Computed values

We ran PBE on orthorhombic InSc2YN4 [Pmm2] and found that its cell volume per atom is 12.7 Å3/atom.

We ran WC on trigonal Pb3S2Se [P-3m1] (-1% biaxial strain in the (0001) plane) and found that its strain energy is 1.325 meV/atom and its average in-plane stress (tensile positive) is -0.808 GPa.

We ran PBE on Pd2PtCo3O6 [C2/m] and found that its lattice parameter a is 12.02 angstrom, its lattice parameter b is 2.858 angstrom, its unit cell dimension c is 8.891 angstrom, its ρ is 8.945 g/cc, its mean NN distance is 1.936 angstrom and its lattice parameter β (conventional cell) is 124.1 deg.

We ran PET-OMat-S (machine-learned potential) on rhombohedral NiCo2RuSi8 [R3m] (+2% biaxial strain in the (10-10) plane) and found that its cell volume per atom is 13.8 Å3/atom.

We ran MACE-MPA-0 (machine-learned potential) on trigonal Ta6C2N [P312] (-1.5% biaxial strain in the (0001) plane) and found that its cell volume per atom is 13.6 Å3/atom.

When tetragonal Cd5S4Se [I-4m2] is calculated with PET-OMat-S (machine-learned potential), the cell volume per atom is 26.9 Å3/atom.

We ran r2SCAN on cubic AgLi3 [Fm-3m] and found that its theoretical VBM–CBM gap is 0.00 eV.

When t-selenium is calculated with PBEsol, the cell volume per atom is 23.9 Å3/atom. Measurements on Se (P3221) find a volume of 26.10 Å³/atom (diffraction).

We ran PBEsol on rhombohedral GaInZn3O6 [R3m] (+2.4% biaxial strain in the (0001) plane) and found that its strain energy is 10.09 meV/atom and its average in-plane stress (tensile positive) is 5.601 GPa.

When rhombohedral Sn3Si7 [R3m] (+1.5% biaxial strain in the (0001) plane) is calculated with PBEsol, the density of states within about 0.2 eV of the Fermi energy is 0.052 states/eV per atom, the strain energy is 4.944 meV/atom and the average in-plane stress (tensile positive) is 2.215 GPa.

We ran SevenNet-0+D3(BJ) (machine-learned potential) on tetragonal HgCdTe2 [P-4m2] (+1% biaxial strain in the (100) plane) and found that its strain energy is 1.035 meV/atom and its average in-plane stress (tensile positive) is 0.470 GPa.

We ran PBE on cubic PtHfSi [F-43m] and found that its bulk modulus B is 161 GPa.

We ran PBEsol on tetragonal CdSbAlS4 [I-4] and found that its lattice parameter a is 5.476 angstrom, its unit cell dimension c is 11.47 angstrom, its ρ is 3.760 g/cc, its mean NN distance is 2.362 angstrom, its shortest S–neighbor distance in the first coordination shell is 2.269 angstrom and its distance from S to its farthest first-shell neighbor is 2.651 angstrom.

When tetragonal Cu2CaSi2 [I4/mmm] is calculated with PBEsol, the density of states within about 0.2 eV of the Fermi energy is 0.302 states/eV per atom, the Drude ħω_p (rms average over x, y and z) is 5.920 eV, the Drude plasma frequency for light polarized in the basal plane is 5.527 eV, the Drude ħω_p (c-axis component) is 6.636 eV, the orientationally averaged ρλ figure of merit is 11.96 10⁻¹⁶ Ω m² and the basal-plane resistivity scaling figure of merit (ρ0λ) is 13.69 10⁻¹⁶ Ω m².

When rhombohedral TaNaN2 [R-3m] is calculated with PBEsol, the lowest optical phonon frequency at Γ (imaginary shown as negative) is 62.69 cm⁻¹, the direction-averaged optical dielectric constant is 8.992 and the n∞ (orientational average) is 2.999.

We ran PBE on orthorhombic SnNiCu2 [Pmmn] (+4.5% biaxial strain in the (001) plane) and found that its density of states within about 0.2 eV of the Fermi energy is 0.475 states/eV per atom, its strain energy is 24.83 meV/atom and its average in-plane stress (tensile positive) is 5.560 GPa.

When trigonal Ni3Co5SiGe3 [P3m1] is calculated with RPBE (remark: doubtful: it includes the strain energy of another functional's geometry), the enthalpy of formation is -0.14 eV/atom.

We ran PBE on HfC [P63/mmc] and found that its enthalpy of formation is -0.75 eV/atom. Experimentally, HfC (B1, Fm-3m) has a formation enthalpy of -230.3 kJ/mol (298 K).

When rhombohedral Al2SeS [R3m] is calculated with LDA, the cell volume per atom is 22.3 Å3/atom.

When monoclinic Ni2Co2Zr3Sr3 [Cm] (+1% biaxial strain in the (100) plane, other dimensions held) is calculated with PET-OMat-S (machine-learned potential), the strain energy is 1.361 meV/atom and the average in-plane stress (tensile positive) is 0.865 GPa.

We ran PBEsol on monoclinic AgSc2KO4 [C2/m] (-1.5% uniaxial strain along [100]) and found that its lattice parameter a is 12.27 angstrom, its lattice parameter b is 3.191 angstrom, its unit cell dimension c is 5.541 angstrom, its ρ is 4.796 g/cc, its mean NN distance is 2.149 angstrom and its shortest Ag–neighbor distance in the first coordination shell is 2.308 angstrom.

We ran HSE06 on Li8PbO6 [R-3] and found that its theoretical VBM–CBM gap is 4.00 eV.

When monoclinic ZrS3 (zirconium trisulfide) [P2_1/m] (-1% biaxial strain in the (001) plane) is calculated with rVV10, the cell volume per atom is 21.1 Å3/atom.

We ran r2SCAN on rhombohedral Al2GaScO6 [R3] and found that its cell volume per atom is 9.5 Å3/atom.